Simulation summary

Q: What does PET-OMAD-S (machine-learned potential) give for orthorhombic barium tritelluride (BaTe3) (space group Cmcm) (remark: doubtful: it relaxed to a cell whose proportions differ from the given one's by over 8%; without LO-TO splitting)?
A: The maximum zone-center phonon frequency (no LO-TO splitting) is 168 cm^-1.

Q: What does DFT-r2SCAN give for monoclinic CuScSSe (space group C2/m)?
A: The reciprocal of the direction-averaged inverse hole effective mass is 0.371 m_0.

When Li3NbO4 (C2/m) at ambient pressure is measured, the volume is 9.48 Å³/atom (300 K, diffraction).
Q: What does DFT-PBEsol give for Li3NbO4 (space group I4/mmm) (at 6 GPa)?
A: The volume is 8.4 Å3/atom.

Task: estimate the r2SCAN+D3(BJ) result for monoclinic TiHfS3Se (space group Cm).
Answer: volume 21.5 Å3/atom

Task: estimate the r2SCAN+rVV10 result for monoclinic AuRbKBr3Cl (space group Pm).
Answer: formation energy -1.41 eV/atom

Task: estimate the HSE12+SOC result for In4Ga3P2As5 (space group R3m).
Answer: calculated electronic band gap 0.57 eV

Task: estimate the MACE-MPA-0 (machine-learned potential) result for KHg2GaSe4 (space group I-4).
Answer: largest normal-mode wavenumber at the simulation cell's Brillouin-zone center 195.3 cm^-1

Task: estimate the DFT-PBEsol result for tetragonal Ga5P2Sb3 (space group I-4m2).
Answer: formation energy -0.17 eV/atom